Tl2NiMnO6 in R3, rhombohedral by r2SCAN+U => volume 11.8 Å³ per atom
KHgSb in P4/nmm by r2SCAN => volume 32.6 Å³ per atom
Ti2NbAu in P4_2/mmc, tetragonal by r2SCAN+rVV10 => volume 16.8 Å³ per atom
YRu3B2 in P6/mmm, hexagonal by r2SCAN => volume 13.1 Å³ per atom [experiment: volume 13.13 Å³/atom (diffraction)]
LiSn2As2 in R-3m, rhombohedral by r2SCAN => volume 23.8 Å³ per atom
YSeBr in Pmmn, orthorhombic by r2SCAN+D4 => volume 31.2 Å³ per atom
NaOsCl6 in R-3, rhombohedral by r2SCAN+rVV10 => volume 24.2 Å³ per atom
SrCu2O4 in Ibam, orthorhombic by r2SCAN => volume 13.8 Å³ per atom
Ir2TaAl in I4/mmm, tetragonal by PBEsol => volume 14.8 Å³ per atom
LiMg2In2 in Cmcm, orthorhombic by PBEsol => volume 21.3 Å³ per atom
LiAlCl4 in Cmcm, orthorhombic by r2SCAN+rVV10 => volume 22.6 Å³ per atom [experiment: LiAlCl4 (P21/c): volume 24.63 Å³/atom (diffraction)]
NaCu3O2 in R-3m, rhombohedral by r2SCAN => volume 14.5 Å³ per atom
Na2LiF3 in C2/m, monoclinic by r2SCAN => volume 10.8 Å³ per atom
Mg2ZnBN3 in P-6m2, hexagonal by r2SCAN+rVV10 => volume 12.0 Å³ per atom
KBi(CO3)2 in R-3, rhombohedral by r2SCAN => volume 14.8 Å³ per atom
Zr3PbH in Pm-3m, cubic by r2SCAN => volume 18.4 Å³ per atom
delafossite CuRhO2 in R-3m, rhombohedral by r2SCAN => volume 11.8 Å³ per atom [experiment: volume 11.71 Å³/atom (diffraction)]
K2MgPd2 in P-1 by r2SCAN => volume 40.1 Å³ per atom
Li13Cu4Cl9 in Cmmm, orthorhombic by rev-vdW-DF2 => volume 16.1 Å³ per atom
NbSe2Br2 in C2/m, monoclinic by rVV10 => volume 26.4 Å³ per atom [experiment: volume 25.58 Å³/atom (293 K, diffraction)]
Sr3AlHO4 in I4/mcm, tetragonal by r2SCAN => volume 14.1 Å³ per atom
PaPt2B2C in I4/mmm, tetragonal by r2SCAN => volume 12.8 Å³ per atom
LiTl2LaCl6 in Fm-3m, cubic by r2SCAN+rVV10 => volume 28.2 Å³ per atom
Mn3As2 in Ibam, orthorhombic by r2SCAN+rVV10 => volume 20.4 Å³ per atom